| formula | space group | case | expt. | theory | remark | result |
|---|---|---|---|---|---|---|
| rock-salt thulium monotelluride | - | 4f electrons not frozen in the core | zone-centre LO phonon 146 cm⁻¹ (IR reflectivity) | PBEsol+U | - | highest phonon at Γ with LO-TO splitting 141 cm⁻¹; LO phonon at Γ 141 cm⁻¹ |
| gamma-silver(I) tungstate | Fd-3m, no. 227 | - | Ag2WO4 (phase not stated): formation enthalpy -1.37 eV/atom (298 K) | rVV10 | - | energy of formation -1.39 eV/atom |
| LiNb3O8 | P21/c | - | - | PBEsol | - | electronic permittivity 5.68 |
| geikielite (MgTiO3) | R-3 | - | highest zone-centre phonon 714 cm⁻¹ (powder, 293 K, Raman spectroscopy) | vdW-DF-cx | without LO-TO splitting | top optical phonon 699 cm-1 |
| monoclinic double perovskite Sr2YbNbO6 | - | - | a = 5.79, b = 5.817 Å (295 K, neutron powder diffraction, on the paper's own axes) | BLYP | - | lattice constant a 5.879 Å; lattice constant b 5.947 Å; lattice constant c 10.183 Å; cell angle β 125.05 degrees |
| 1T-zirconium disulfide | - | - | static permittivity 34.5 (CdI2 type, in the basal plane, 298 K, infrared reflectance) | PBE0 | - | static permittivity 25.6 |
| layered perovskite distrontium ruthenate | - | - | C33 257.2 GPa (tetragonal layered perovskite, single crystal, 4 K, resonant ultrasound spectroscopy), C44 65.7 GPa (300 K, resonant ultrasound spectroscopy), C66 65.5 GPa (tetragonal layered perovskite, single crystal, 4 K, resonant ultrasound spectroscopy) | r²SCAN | - | elastic constant C33 252 GPa; elastic constant C44 64.7 GPa; elastic constant C66 58.1 GPa |
| wulfenite (lead molybdate) | - | - | - | BLYP | the highest of several in any direction | LO phonon at Γ 847 cm⁻¹ |
| hcp rhenium | - | - | shear modulus 181 GPa (hcp), Young's modulus 469 GPa (hcp), Poisson's ratio 0.26 (hcp), C11 612.5 GPa (single crystal, 300 K), C12 275.3 GPa (hexagonal, single crystal, 298 K), C13 206 GPa (single crystal, 298 K) | HSE06+D3 | - | isotropic shear modulus 212 GPa; isotropic Young's modulus 547 GPa; isotropic Poisson's ratio 0.289; elastic constant C11 752 GPa; elastic constant C12 307 GPa; elastic constant C13 239 GPa |
| aluminum arsenide (AlAs) | - | r2SCAN-optimized structure | band gap 2.15 eV (zincblende, 300 K, indirect) | evGW0 | - | calculated band gap 2.58 eV |
| niobium iron antimonide (NbFeSb) | F-43m, no. 216 | - | Debye temperature 375 K (polycrystal, calorimetric, C/T vs T² fit below 11 K) | HSEsol | - | Debye temperature 429 K |
| C15 ZrV2 | - | - | - | r2SCANh | - | spin moment of V 1.70 μB |